Simulation summary

crystal & space group & case & functional & remark & result & lab value \\
\hline
zincblende BaS & - & - & GGA-PBEsol & - & volume 42.0 Å³ per atom & BaS (Fm-3m): volume = 32.58 Å³/atom (diffraction) \\
C1 Fe6 Sn2 Ti3 & P$\bar{3}$m1 & - & PET-OMat-S (machine-learned potential) & without LO-TO splitting & top zone-centre optical mode 410 1/cm & - \\
La2 O6 Pb1 Sn1 & R$\bar{3}$ & under biaxial strain of +2% in the (0001) plane, other dimensions fixed & HSE & - & calculated E$_{g}$^dir 3.946 eV & - \\
MnCl2 & C2/m & -1.2% biaxial strain in the (001) plane & rev-vdW-DF2 & - & largest Cl–ligand distance in the first coordination shell 2.520 Å; out-of-plane strain ε$_{⊥}$ for the (001) orientation 0.926 % & - \\
Ge2 Ni2 Pd4 Si1 & Pm & - & GGA-PBEsol & - & density of electronic states g(E) within roughly 0.2 eV on either side of the Fermi level 0.252 states/eV per atom & - \\
H7 Re1 Sr3 & P6$_{3}$/mmc & uniaxial [0001] strain of -1.5% & MACE-MPA-0 (machine-learned potential) & - & strain energy 0.837 meV/atom; tension-positive uniaxial stress -1.173 GPa & - \\
Mo1 S2 Se2 W1 & - & two-dimensional crystal, ε$_{biax}$ = -0.8% in plane & HSE & - & EA 3.49 eV & - \\
O6 Sc1 Tl1 Zr2 & Amm2 & - & GGA-PBEsol & doubtful & m$_{e}$* 1.05 m₀ & - \\
Al1 Ga7 Zn4 & Amm2 & same cell size and shape as Au$_{4}$Ga$_{7}$Al & GGA-PBEsol & - & density of electronic states g(E) within roughly 0.4 eV on either side of the Fermi level 0.343 states/eV per atom & - \\
rock-salt YAs & Fm-3m & - & GGA-PBE & - & volume 24.7 Å³ per atom & volume = 24.21 Å³/atom (diffraction) \\
TaSbO5 & P1 & P1 order with 67% unlike pairs & GGA-PBE & - & m$_{e}$* 0.51 m₀ & - \\
Ni1 Pd1 Sn8 & C222 & - & MACE-MPA-0 (machine-learned potential) & - & B$_{0}$ 56 GPa & - \\
CsCl-type RuAl & - & under 3 GPa pressure & GGA-PBE & without LO-TO splitting & top zone-centre optical mode 318 1/cm & - \\
O1 Rb1 Sc1 Se1 & Pmm2 & - & MACE-MPA-0 (machine-learned potential) & doubtful: it relaxed to a cell whose proportions differ from the given one's by over 8% & B$_{0}$ 38 GPa & - \\
Al1 Ga5 N6 & P31m & uniaxial [11$\bar{2}$0] strain of +2% & GGA-PBE & - & m$_{e}$* 0.18 m₀ & - \\
Co3 Ni8 Pt1 & C2/m & - & MACE-MPA-0 (machine-learned potential) & - & formation energy 0.00 eV/atom & - \\